First-principles data

compound; symmetry; case; method; result; observed
Ge1 O3 Ti1; -; 2D slab; DFT (LDA); hole mass (harmonic mean over directions) 1.117 m_e; -
As1 Ga6 N3 P2; #156; -; DFT (LDA); density of states within about 0.4 eV of the Fermi level 0.076 states/eV per atom; -
Ag1 Se2 Tl1; #160; -; DFT-PBEsol; "density 6.872 g/cm³; mean distance to the nearest neighbour 2.600 Å; lattice constant a 4.339 Å; lattice constant c 20.90 Å; shortest distance from Ag to another atom 2.556 Å"; -
Se1 Te2 Zn3; #156; -; PET-OMAD-S (machine-learned potential); "shear modulus (Hill average) 24.66 GPa; Young's modulus (Hill average) 64.04 GPa; elastic constant C11 91.84 GPa; elastic constant C12 35.87 GPa; elastic constant C13 30.79 GPa; elastic constant C33 97.74 GPa"; -
C1 N2 Nb2 Ta1; #156; -; MACE-MPA-0 (machine-learned potential); formation energy -0.8 eV/atom; -
alpha-quartz SiO2; -; -0.5% (0001) biaxial strain; DFT-PBEsol; volume 13 Å³/atom; unstrained SiO2 (P3221): volume = 12.56 Å³/atom (diffraction)
wurtzite InN; P63mc; at 3 GPa; PET-MAD-S 1.6 (machine-learned potential); lowest optical phonon at the zone centre (negative if imaginary) 86.25 cm⁻¹; -
Hf2 Y1 Zr1; #25; -; WC; "density of states within about 0.2 eV of the Fermi level 0.814 states/eV per atom; mean Fermi velocity 2.819 10⁵ m/s"; -
Pd1 Pt3 Si4; #6; uniaxial strain ε = +0.75% along [100]; RPBE+SOC; density of states within about 0.2 eV of the Fermi level 0.242 states/eV per atom; -
hexagonal WN; #187; cell parameters taken from WC; DFT-PBEsol; bulk modulus 371 GPa; unstrained WN (P-6m2): bulk modulus = 342 GPa (powder, hydrostatic volume compression)
O9 Sr3 V4; #5; -; PBE+U; "lattice constant a 9.620 Å; lattice constant b 5.571 Å; lattice constant c 8.391 Å; β of the conventional cell 112.9 °"; -
L1₂-ordered Pt3Ag; -; -; PET-MAD-S 1.6 (machine-learned potential); formation energy 0.0 eV/atom; -